First-principles data

Task: estimate the r2SCAN result for B20 PtAl [P2₁3].
Answer: volume 14.5 Å³ per atom

Task: estimate the r²SCAN+U result for Mn2FeOsO6 [R3].
Answer: volume 10.8 Å³ per atom

Q: What does r2SCAN give for orthorhombic Nb₂Rh₂B₃ [Pnma]?
A: The volume is 11.5 Å³ per atom.

Q: What does r2SCAN give for Nb3N [P6322]?
A: The volume is 15.0 Å³ per atom.

Q: What does r²SCAN+U give for monoclinic HfTi₃O₅ [P2₁/c]?
A: The volume is 11.5 Å³ per atom.

Q: What does r2SCAN give for tetragonal Sm₂MoMn₃Si₄ [P4̄m2]?
A: The volume is 17.6 Å³ per atom.

Task: estimate the r2SCAN result for triclinic gallium suboxide [P1̄].
Answer: volume 15.9 Å³ per atom

Q: What does r²SCAN+rVV10 give for tetragonal AgZn₂AlTe₄ [I4̄2m]?
A: The volume is 29.2 Å³ per atom.

Q: What does r2SCAN give for hexagonal Co₂BeB [P6̄m2]?
A: The volume is 8.7 Å³ per atom.

Task: estimate the r²SCAN+rVV10 result for SnMoN2 [P21/m].
Answer: volume 13.1 Å³ per atom

Q: What does r²SCAN+rVV10 give for orthorhombic NaScGeS₄ [Pnma]?
A: The volume is 22.9 Å³ per atom.

Q: What does r²SCAN+rVV10 give for triclinic Bi₂NiSiS₆ [P1̄]?
A: The volume is 22.7 Å³ per atom.

Task: estimate the r²SCAN+U result for monoclinic lithium nickel oxide [P2₁/c].
Answer: volume 8.4 Å³ per atom

Task: estimate the r2SCAN result for monoclinic NaZnAlN₂ [P2/m].
Answer: volume 11.8 Å³ per atom

In the lab, Sr2CdAs2 (Cmc21) shows a volume of 28.52 Å³/atom (150 K, diffraction).
Task: estimate the r²SCAN+rVV10 result for orthorhombic Sr₂CdAs₂ [Cmc2₁].
Answer: volume 28.5 Å³ per atom

Task: estimate the r2SCAN result for V2CrNi [Ama2].
Answer: volume 12.4 Å³ per atom

Task: estimate the r2SCAN result for rhombohedral Nb₃W₃Mn₇ [R3m].
Answer: volume 14.5 Å³ per atom

Q: What does r2SCAN give for hexagonal Mo₃GaC₂ [P6̄m2]?
A: The volume is 12.1 Å³ per atom.

Experimentally, Tl2Ge2S5 (C2/c) has a volume of 26.24 Å³/atom (diffraction).
Q: What does r2SCAN give for monoclinic Tl₂Ge₂S₅ [C2/c]?
A: The volume is 27.3 Å³ per atom.

Task: estimate the r2SCAN result for monoclinic GeSi₂N₄ [Cc].
Answer: volume 11.1 Å³ per atom

Q: What does r2SCAN give for triclinic Ba₂NiGe₂P₅ [P1̄]?
A: The volume is 23.4 Å³ per atom.

In the lab, NiSb (P63/mmc) shows a volume of 17.22 Å³/atom (diffraction).
Task: estimate the r2SCAN result for hexagonal nickel antimonide.
Answer: volume 17.1 Å³ per atom

Q: What does r²SCAN+U give for monoclinic AlRuVO₅ [P2/c]?
A: The volume is 9.5 Å³ per atom.

Q: What does r²SCAN+rVV10 give for CuGaP [P3]?
A: The volume is 17.1 Å³ per atom.

Q: What does r²SCAN+rVV10 give for monoclinic NaOH·H₂O [C2/m]?
A: The volume is 9.0 Å³ per atom.

Task: estimate the r²SCAN+rVV10 result for monoclinic YCuTeS [P2₁/c].
Answer: volume 21.4 Å³ per atom

Q: What does r²SCAN+U give for BaMo2O4 [Fd-3m]?
A: The volume is 15.3 Å³ per atom.

Q: What does r2SCAN give for SrZrSi [Cmcm]?
A: The volume is 28.6 Å³ per atom.

Task: estimate the r²SCAN+rVV10 result for MoNi2ZnP3 [P4/nmm].
Answer: volume 12.8 Å³ per atom

Task: estimate the r²SCAN+rVV10 result for triclinic NiAu₂As₂ [P1̄].
Answer: volume 16.6 Å³ per atom

Q: What does r²SCAN+rVV10 give for triclinic FeIn₂Se₃S [P1]?
A: The volume is 26.2 Å³ per atom.

Q: What does r²SCAN+rVV10 give for monoclinic Na₁₁BiSn₄O₁₆ [P2]?
A: The volume is 12.1 Å³ per atom.